{"formula": "LuNi", "sg": "Cmcm, #63", "xc": "r2SCAN", "volume [Å³ per atom]": 18.4}
{"formula": "Cs₃Ni₂I₇", "sg": "I4/mmm, #139", "xc": "r2SCAN+rVV10", "largest atomic moment [μB]": 1.35, "magnetisation [T]": 0.00, "lead of parallel spins over the best other order [meV per magnetic atom]": -203}
{"formula": "ZnTi(BO₃)₂", "sg": "R3̄, #148", "case": "compare: mixture", "xc": "LDA", "volume in LDA [Å³ per atom]": 8.76, "formation energy in LDA [eV per atom]": -2.696}
{"formula": "BaLa₃Fe₄O₁₂", "sg": "Cm, #8", "xc": "r2SCAN+U", "remark": "the magnetic order is undecided", "largest atomic moment [μB]": 3.90, "magnetisation [T]": 0.43, "size of the spin polarisation at Fermi level [%]": 100, "lead of parallel spins over the best other order [meV per magnetic atom]": -76}
{"formula": "NiCo₂O₂(BO₃)", "sg": "P2/m, #10", "xc": "r2SCAN", "magnetic moment [μB per atom]": 0.11}
{"formula": "Rh8B", "sg": "Fm-3m", "xc": "r2SCAN", "magnetic moment [μB per atom]": 0.05}
{"formula": "CdSbO₂F", "sg": "Pnma, #62", "xc": "r2SCAN", "volume [Å³ per atom]": 14.9}
{"formula": "TiTa₂B₆", "sg": "P6/mmm, #191", "xc": "r2SCAN", "density [g/cm³]": 9.83, "energy above competing phases [meV/atom]": 29, "cohesive energy [eV/atom]": 7.26, "states at Fermi level [per eV per atom]": 0.24}
{"formula": "Mn₅O₈", "sg": "C2/m, #12", "observed": "ordered moment = 3.8 μB (for Mn, give or take 0.2, the largest of three sites, at 9 K, by neutron diffraction, on a powder)", "xc": "r2SCAN+U", "largest atomic moment [μB]": 4.10, "magnetisation [T]": 0.00, "lead of parallel spins over the best other order [meV per magnetic atom]": -1}
{"formula": "Mn2BiSb", "sg": "P-3m1", "xc": "r2SCAN+rVV10", "formation energy [eV per atom]": -0.14}
{"formula": "Cs₃Fe₄F₁₂", "sg": "Cm, #8", "xc": "r2SCAN+rVV10", "magnetic moment [μB per atom]": 0.47}
{"formula": "BaTaSe₃", "sg": "P6₃/mmc, #194", "xc": "r2SCAN", "density [g/cm³]": 6.91, "energy above competing phases [meV/atom]": 4, "cohesive energy [eV/atom]": 5.04, "states at Fermi level [per eV per atom]": 0.26}
{"formula": "Ca2Rh3Si", "sg": "R-3m", "xc": "r2SCAN", "density [g/cm³]": 6.76, "energy above competing phases [meV/atom]": -14, "cohesive energy [eV/atom]": 4.93, "states at Fermi level [per eV per atom]": 0.43}
{"formula": "KTeO₂F", "sg": "Cm, #8", "xc": "r2SCAN", "electronic permittivity by r2SCAN": 2.99}
{"formula": "NaMnF3", "sg": "Pnma", "xc": "PBE", "formation energy [eV per atom]": -2.50}
{"formula": "layered LiCoO2", "sg": "R-3m", "xc": "DD-r2SCANH", "excess of the least direct gap over the band gap by DD-r2SCANH [eV]": 0.08}
{"formula": "cubic BaBiO3", "sg": "Fm-3m", "observed": "volume = 16.90 Å³/atom (diffraction)", "xc": "r2SCANh", "volume [Å³ per atom]": 16.6}
{"formula": "Mg9Ni4Al2O16", "sg": "P4/mmm", "xc": "PBEsol", "volume [Å³ per atom]": 9.2}
{"formula": "Li5ON", "sg": "P63/mmc", "xc": "PBE", "volume [Å³ per atom]": 8.6}
{"formula": "YOsB₂", "sg": "Pnma, #62", "xc": "PBE", "formation energy [eV per atom]": -0.57}
{"formula": "Fe2P-type dinickel phosphide", "xc": "r2SCAN", "shear modulus [GPa]": 42, "Young's modulus [GPa]": 119}
{"formula": "beryllium chloride", "sg": "I4̄3d, #220", "xc": "r2SCAN", "theoretical band gap [eV]": 7.28}
{"formula": "Fe(OH)2", "sg": "P21", "observed": "Fe(OH)2 (hexagonal, P-3m1): density = 3.4 g/cm³ (298 K)", "xc": "r2SCAN+U+rVV10", "density [g/cm³]": 3.74, "energy above competing phases [meV/atom]": 19}
{"formula": "bismuth triborate", "sg": "C2, #5", "xc": "HSE06 with spin-orbit coupling", "Rashba coefficient of the conduction edge in HSE06 [eV Å]": 0.61, "share of the conduction edge's spins on one axis in HSE06 [%]": 49, "overall share of the conduction edge's spins on one axis in HSE06 [%]": 49, "valley splitting of the valence edge in HSE06 [meV]": 0.000, "excess of the least direct gap over the band gap with spin-orbit coupling in HSE06 [eV]": 0.39}